First-principles data

Al1 N4 Sc3 (R-3m); PET-MAD-S 1.6 (machine-learned potential); V/N: 10.5 Å3/atom
Ir3 Pt1 (Pm-3m), using the Ni3Pt cell parameters; MACE-MPA-0 (machine-learned potential); isotropic aggregate VP: 7.323 km s⁻¹; isotropic aggregate VS: 3.799 km s⁻¹; Debye temperature from elastic constants: 549.7 K
O2 Sn1 Zn1 (P4mm); LDA; wavenumber of the lowest-lying optical phonon at the Brillouin zone centre (negative if imaginary): 150.6 1/cm
rock-salt LiF; RPBE+D3 (remark: without LO-TO splitting); top zone-centre optical mode: 250 1/cm; vs expt.: highest zone-centre phonon = 305.2 cm⁻¹